DFT results

TaTiVSi6 in Fmm2
functional: DFT-PBEsol
average volume per atom: 13.7 A^3/atom

LiTaIrAl intermetallic in F-43m, +1.5% biaxial strain in the (001) plane
functional: r2SCAN+D3(BJ)
average volume per atom: 14.4 A^3/atom

AgAlSe2O8 in C2/m
functional: DFT (r2SCAN)
average volume per atom: 12.9 A^3/atom

La2Pt2IBr in C2/m
functional: vdW-DF3-opt1
average volume per atom: 30.7 A^3/atom

SnPb2S2Te in P-3m1, at 4 GPa
functional: r2SCAN-L
average volume per atom: 26.7 A^3/atom

Pd6Ge2Si in P-62m
functional: DFT-PBEsol
average volume per atom: 14.4 A^3/atom

SnNbS3Se in P3m1
functional: DFT (LDA)
average volume per atom: 20.4 A^3/atom

ordered In0.25Ga0.75P0.5Sb0.5 in C2
functional: DFT (r2SCAN)
average volume per atom: 25.5 A^3/atom

strontium palladium oxide SrPdO3 in C2/m
functional: r2SCAN+D3(BJ)-ATM
average volume per atom: 13.4 A^3/atom

Ta3Ti2W intermetallic in Cmmm
functional: hybrid DFT (HSE06)
average volume per atom: 17.4 A^3/atom

Mg2ZrN2 in P-3m1
functional: r2SCAN+SOC
average volume per atom: 13.7 A^3/atom

B1 ZrN
functional: LAK
average volume per atom: 12.4 A^3/atom
observed: volume 11.99 Å³/atom (diffraction)

manganese boride MnB4 in Pnnm
functional: SevenNet-0 (machine-learned potential)
average volume per atom: 7.2 A^3/atom
observed: MnB4 (C2/m): volume 7.33 Å³/atom (diffraction)

ZrGeO4 in Cmmm, -1.5% biaxial strain in the (001) plane
functional: rigid-ion Morse (force field)
average volume per atom: 10.8 A^3/atom
observed: unstrained ZrGeO4 (I41/a): volume 10.41 Å³/atom (diffraction)

Hf2SiAsTe2 in P-4m2
functional: r2SCAN+D3(BJ)
average volume per atom: 22.7 A^3/atom

ZrSnI5Cl in P1
functional: PET-OMAD-S (machine-learned potential)
average volume per atom: 37.4 A^3/atom

B4AsSb3 in R3m
functional: DFT-PBEsol
average volume per atom: 16.8 A^3/atom

Al2GaNiCu2Ti3 in Amm2
functional: DFT-PBEsol
average volume per atom: 14.0 A^3/atom

rubidium potassium sodium arsenide RbKNaAs in P6_3mc
functional: PET-OMAD-S (machine-learned potential)
average volume per atom: 33.6 A^3/atom

ZrAgGa2 intermetallic in P4/mmm, at 3 GPa
functional: DFT-PBEsol
average volume per atom: 16.7 A^3/atom

IrAg2Co3 intermetallic in P2/m
functional: SevenNet-l3i5 (machine-learned potential)
average volume per atom: 13.9 A^3/atom

ordered Ge0.5Si2Sn0.5C2 in I-4, +1.5% uniaxial strain along [001]
functional: DFT-PBEsol
average volume per atom: 13.1 A^3/atom

CdSn4SeTe4 in I4mm
functional: optB88-vdW
average volume per atom: 32.4 A^3/atom

silver mercury indium sulfide AgHg2InS4 in I-42m, +3% uniaxial strain along [001]
functional: DFT (r2SCAN)
average volume per atom: 25.4 A^3/atom